Crystal	Symmetry	System	Theory	Remark	Result	measured
Ag<sub>2</sub>Cu<sub>2</sub>Al	R3m	-	MACE-MPA-0 (machine-learned potential)	-	volume 15.2 Å³ per atom	-
Pt<sub>2</sub>CoNiGa<sub>3</sub>Al<sub>3</sub>	Pm	-	DFT (LDA)	-	calculated band gap 0.00 eV	-
β-Si<sub>3</sub>N<sub>4</sub>	-	(0001) surface plane, film thickness 4.4 Å	MS2	doubtful: it includes the strain energy of another functional's geometry	surface energy 3.14 J/m²	Si3N4 (phase not stated): mean surface energy = 1.8 J/m² (powder, clean, not oxidised)
Na<sub>2</sub>Be<sub>2</sub>O<sub>3</sub>	P2<sub>1</sub>/c	(001) surface plane, film thickness 7.4 Å	HSE06@PBE	-	electron affinity 1.44 eV	-
K<sub>2</sub>HgO<sub>2</sub>	I4/mmm	(100) surface plane, film thickness 5.8 Å	HSE06@PBE	-	ionization energy 4.32 eV	-
InAlN2	I-42d	(110) surface, 10.1 Å film	DFT-PBEsol	-	electron affinity 4.47 eV	-
zinc blende SiGe	F-43m	-	SCAN	-	volume 21.1 Å³ per atom	-
TiCoSi	Pnma	(001) surface plane, film thickness 3.4 Å	DFT-PBE	-	density of states within about 0.2 eV of the Fermi level 1.155 states/eV per atom	-
AlN	-	isolated sheet	DFT-PBE	-	ionization energy 5.32 eV	-
Cu<sub>4</sub>Bi<sub>3</sub>SbS<sub>8</sub>	Pm	-	DFT-PBEsol	-	electron effective mass 0.47 electron masses	-
Mg<sub>2</sub>SnSiN<sub>4</sub>	P2<sub>1</sub>	-	DFT-r2SCAN	-	static dielectric constant 9.3	-
InGaN<sub>2</sub>	R3m	-	DFT-PBEsol	doubtful: it includes the strain energy of another functional's geometry	formation energy -0.20 eV per atom	-
wurtzite ZnTe	P63mc	(10-10) surface, 7.4 Å film	HSE06@PBE	-	calculated band gap 2.62 eV	ZnTe (P63mc): band gap = 2.3 eV (nanostructure, micro-photoluminescence of single nanowires at room temperature)
chalcopyrite CuGaSe<sub>2</sub>	-	Pb at the Cu position (Pb<sub>Cu</sub>), biaxial ε<sub>∥</sub> = -1.6% on (001), doping level 1/8	PET-OMat-S (machine-learned potential)	-	substitution energy 1.52 eV	-
Sr<sub>2</sub>AgAuBi<sub>2</sub>	P-6m2	(11-20) surface plane, film thickness 4.9 Å	DFT-PBE	-	surface energy 0.52 J/m²	-
CsLaSi4	C2221	K substituting for Cs, 25% K	DFT-PBEsol	-	density of states within about 0.4 eV of the Fermi level 0.306 states/eV per atom	-
ScInAl<sub>2</sub>O<sub>6</sub>	R3	-	DFT-PBE	-	electron effective mass 0.41 electron masses	-
open-framework Si (Si24)	-	neutral vacancy (V<sub>Si</sub>) (site 1 of 3), 36-atom supercell, elemental reference states	DFT (LDA)	doubtful: it includes the strain energy of another functional's geometry	formation energy 3.82 eV	-
MgGeO<sub>3</sub>	C2/m	-	DFT-PBEsol	-	calculated smallest direct gap 2.647 eV	MgGeO3 (Pbca): optical gap = 5.68 eV (polycrystal, 295 K, diffuse reflectance)
HfZrO<sub>4</sub>	P2<sub>1</sub>	(001) surface plane, film thickness 15.8 Å	HSE06@PBE	-	calculated smallest direct gap 4.459 eV	-
FeTi2S4	C2/m	(001) surface, 5.1 Å film	DFT-r2SCAN	-	density of states within about 0.2 eV of the Fermi level 0.608 states/eV per atom	-
GaB<sub>6</sub>As	C2	neutral vacancy on the B sublattice (V<sub>B</sub>) (site 11 of 12), supercell of 32 atoms	DFT-r2SCAN	-	mean outward shift of the defect site's first shell of neighbours -0.184 Å; largest shift of a host atom 1.099 Å	-
ZrCl	R-3m	isolated sheet, 1-layer	DFT-r2SCAN	-	work function 3.78 eV	-
rock salt CaSe	Fm-3m	(001) surface plane, film thickness 11.9 Å	DFT-PBE	-	surface energy 0.37 J/m²	-
TiS	P6<sub>3</sub>/mmc	(10-10) surface plane, film thickness 11.0 Å	DFT-r2SCAN	-	surface energy 1.15 J/m²	-
InGa<sub>3</sub>Al<sub>2</sub>P<sub>6</sub>	P3m1	neutral vacancy on the P sublattice (V<sub>P</sub>) (site 4 of 6), 36-atom supercell, elemental reference states	DFT-PBE	-	formation energy 3.48 eV	-
C15 ZrV<sub>2</sub>	Fd-3m	-	RPBE	-	density of states within about 0.4 eV of the Fermi level 1.841 states/eV per atom	-
MgZnSe<sub>2</sub>	P4/mmm	-	DFT-PBEsol	-	density of states within about 0.4 eV of the Fermi level 0.122 states/eV per atom	-
Ta6B4AlSi	C2/m	-	DFT-PBE	-	density of states within about 0.4 eV of the Fermi level 0.366 states/eV per atom	-
HgZnS<sub>2</sub>O<sub>8</sub>	Pm	-	PBE+D3(BJ)	-	hole mass (harmonic mean over directions) 1.652 m_e	-
GaAl<sub>6</sub>As<sub>5</sub>Sb<sub>2</sub>	Cm	-	DFT-PBEsol	-	lattice constant a 7.118 Å; lattice constant b 4.110 Å; lattice constant c 23.63 Å	-
HfZrTi<sub>2</sub>Si<sub>8</sub>	Cm	Ta at the Ti position (Ta<sub>Ti</sub>), with 25% tantalum	r2SCAN+D3(BJ)-ATM	-	density of states within about 0.4 eV of the Fermi level 0.293 states/eV per atom	-